{"formula": "TeO₃", "sg": "Pna2₁", "expt.": "TeO3 (R-3c): volume 11.27 Å³/atom (diffraction)", "xc": "DFT (r2SCAN)", "V/N [Å³ per atom]": 12.1}
{"formula": "CdBa₂O₂I₂", "sg": "C2/m", "xc": "r²SCAN+rVV10 shifted to the HSE06 gap", "energy at which direct absorption first reaches 1 per micrometre [eV]": 4.61, "calculated energy difference ΔE (absorption onset minus band gap) [eV]": 0.18, "energy at which direct absorption first reaches 10 per micrometre [eV]": 4.97, "α_direct at λ = 589 nm [per μm]": 0.00, "ideal solar cell efficiency for a 0.5 μm thick absorber with direct absorption only [%]": 0.0}
{"formula": "PrH2Br", "sg": "R-3m", "xc": "r²SCAN+rVV10", "closest Pr–H contact distance [Å]": 2.30, "closest Pr–Br contact distance [Å]": 3.03}
{"formula": "CeCuAs2", "sg": "P4/nmm", "xc": "DFT (r2SCAN)", "closest Cu–As contact distance [Å]": 2.50, "shortest As–As distance [Å]": 2.82, "closest Ce–As contact distance [Å]": 3.04}
{"formula": "Cr₃Mo₃C", "sg": "Fd3̄m", "xc": "DFT (r2SCAN)", "enthalpy of formation [eV per atom]": 0.09}
{"formula": "KPN2", "sg": "I-42d", "xc": "DFT (r2SCAN)", "zz component of the K electric-field-gradient tensor in its principal axis system [×10²¹ V/m²]": 1.15, "electric field gradient asymmetry η at the potassium nucleus": 0.00, "magnitude of the K quadrupole coupling constant [MHz]": 1.68, "highest nuclear quadrupole resonance frequency of potassium [MHz]": 0.839, "zz component of the P electric-field-gradient tensor in its principal axis system [×10²¹ V/m²]": 0.191, "electric field gradient asymmetry η at the phosphorus nucleus": 0.00}
{"formula": "AlZr₃Mg", "sg": "Cmcm", "xc": "DFT (r2SCAN)", "⟨ε_2^inter⟩ (800–2500 nm)": 40}
{"formula": "Au₂LaCa₂", "sg": "Pmmn", "xc": "DFT (r2SCAN)", "Fermi-level DOS projected onto Ca 3d orbitals (per eV per Ca atom)": 0.53, "Fermi-level DOS projected onto La 5d orbitals (per eV per La atom)": 1.33, "Fermi-level DOS projected onto La 4f orbitals (per eV per La atom)": 0.14, "Fermi-level DOS projected onto Au 5d orbitals (per eV per Au atom)": 0.055}